[vdW-DF-cx] fcc rhodium: bulk modulus = 293 GPa; vs experiment: bulk modulus = 270.4 GPa (298 K, isothermal)
[PBE] AlCu (P-6m2): volume = 13.7 Å³/atom; vs experiment: AlCu (C2/m): volume = 14.03 Å³/atom (diffraction)
[PW91] ordered Zr0.5Ti4.5Ge3 (Amm2): calculated band gap = 0.00 eV
[MACE-MPA-0 (machine-learned potential)] PbSnSi6 (R3m): lowest optical phonon at the zone centre (negative if imaginary) = 62.09 cm⁻¹
[PBE+D3(BJ)] AlInMgO4 (Imma): mean electron effective mass = 0.30 m_e
[MACE-MPA-0 (machine-learned potential)] InB2AlN4 (P-4m2) (remark: without LO-TO splitting): highest zone-center phonon frequency = 951 cm-1
[r²SCAN] sodium tetrafluoroantimonate (R-3m): volume = 14.0 Å³/atom; vs experiment: NaSbF4 (P21/c): volume = 15.89 Å³/atom (diffraction)
[EAM (force field)] titanium aluminide (P-6m2), biaxially strained by -2% in the (0001) plane: volume = 17.1 Å³/atom
[MACE-MPA-0 (machine-learned potential)] AgCaAs (P63/mmc), cell parameters taken from CaAuAs (remark: without LO-TO splitting): highest zone-center phonon frequency = 192 cm-1
[PET-OMat-S+D3(BJ) (machine-learned potential)] ordered AlTe0.5Se0.5 (R3m): lowest optical phonon at the zone centre (negative if imaginary) = 40.57 cm⁻¹
[PBEsol] TaRhBa3O7 (I4mm): volume = 14.7 Å³/atom
[PBEsol] MoW2O9 (Cmmm), uniaxial strain ε = +2.4% along [010] (remark: doubtful: the gap is so narrow that the bands may be inverted): hole mass (harmonic mean over directions) = 1.863 m_e